At the r2SCAN meta-GGA level, YGaO3 in P63/mmc (at 3 GPa) shows a calculated minimum vertical band gap of 3.693 eV. According to GW (G₀W₀@PBE), zincblende BP (under biaxial strain of -4.5% in the (111) plane, other dimensions fixed) has a calculated minimum vertical band gap of 3.629 eV. When BP (F-43m) is measured, the smallest direct gap is 4.25 eV (film, photo- and electroreflectance). At the HSE06@PBE level, a 2D sheet of ordered In0.5Ga0.5S (biaxially strained in plane by -3%) shows a calculated minimum vertical band gap of 3.376 eV. According to DFT (PBE), a 2D sheet of GeSe (biaxially strained in plane by +1.5%) has a calculated minimum vertical band gap of 1.010 eV. At the PBE0 level, ordered PbHg0.5Zn0.5S2 in Cm (in the Cd2HgZnS4 lattice) shows a calculated minimum vertical band gap of 1.977 eV. According to DFT (PBE), HfSSe in P3m1 (under biaxial strain of +1.5% in the (0001) plane, other dimensions fixed) has a calculated minimum vertical band gap of 1.579 eV. According to r2SCAN+rVV10, a 2D sheet of ZrSn2S6 has a calculated minimum vertical band gap of 1.787 eV. According to r2SCAN meta-GGA, rock-salt RbBr in Fm-3m has a calculated minimum vertical band gap of 4.887 eV. As measured, it has a band gap of 7.7 eV (single crystal).